DFT results

trigonal Sc2GaN3 in #156
functional: r2SCAN-L
volume: 13.5 Å³ per atom

NiAs-type baria
functional: r2SCAN
volume: 20.5 Å³ per atom

tetragonal PtGaAgZn in #99
functional: PBEsol
volume: 15.5 Å³ per atom

rhombohedral YNiAuZn in #160, biaxially strained by +2.25% in the (0001) plane
functional: LDA
volume: 17.5 Å³ per atom

monoclinic WO3 in P21/c
functional: PET-OMAD-S (machine-learned potential)
remark: doubtful
volume: 13.7 Å³ per atom
measured: volume = 13.22 Å³/atom (diffraction)

orthorhombic B3AlP3As in #25
functional: GFN1-xTB (tight binding)
volume: 14.3 Å³ per atom

rhombohedral MgHg4S4Se in #160
functional: r2SCAN+D3(BJ)
volume: 25.6 Å³ per atom

rhombohedral Ba2Ca3Ge in #166
functional: r2SCAN
volume: 40.4 Å³ per atom

V4GaSn in P4/mmm
functional: SevenNet-l3i5 (machine-learned potential)
volume: 15.1 Å³ per atom

rhombohedral Mg2AsPSe6 in #146
functional: HSE06+D3
volume: 24.8 Å³ per atom

hexagonal InAl3Se4 in #186, P = 1.5 GPa
functional: CHGNet 0.3.0+D3(BJ) (machine-learned potential)
volume: 23.3 Å³ per atom

SnGe9Si2 in P3m1
functional: GFN1-xTB (tight binding)
volume: 24.4 Å³ per atom

tetragonal SrCuCl4 in #140
functional: PET-OMat-S+D3(BJ) (machine-learned potential)
remark: not the ground state
volume: 24.5 Å³ per atom

tetragonal Hf4TaW3Si4 in #121
functional: r2SCAN
volume: 17.0 Å³ per atom

CaV2O6 in C2/m, +0.5% uniaxial strain along [001]
functional: vdW-DF2
volume: 15.1 Å³ per atom

tetragonal LaRu2SiGeN in #107
functional: HSE06
volume: 16.5 Å³ per atom

Ni10SnSb in C2/m
functional: PBEsol
volume: 11.7 Å³ per atom

tetragonal V2RhSi2 in #127
functional: r2SCAN+D3(BJ)-ATM
volume: 13.0 Å³ per atom

rhombohedral MnCo4Ga3 in #166, biaxially strained by -3.6% in the (0001) plane
functional: r2SCAN+rVV10
volume: 11.0 Å³ per atom

tetragonal CaPtSn2Si in #107
functional: LDA+U
volume: 21.8 Å³ per atom

rhombohedral Ba2SrRuSe6 in #148
functional: MACE-MPA-0 (machine-learned potential)
volume: 29.9 Å³ per atom

rhombohedral Cr3Co4Zn in #166
functional: MACE-MPA-0 (machine-learned potential)
volume: 11.7 Å³ per atom

tetradymite-type Bi2Te2Se
functional: rVV10
volume: 34.0 Å³ per atom

monoclinic Li2CrOCl5 in #8
functional: PBEsol
volume: 21.8 Å³ per atom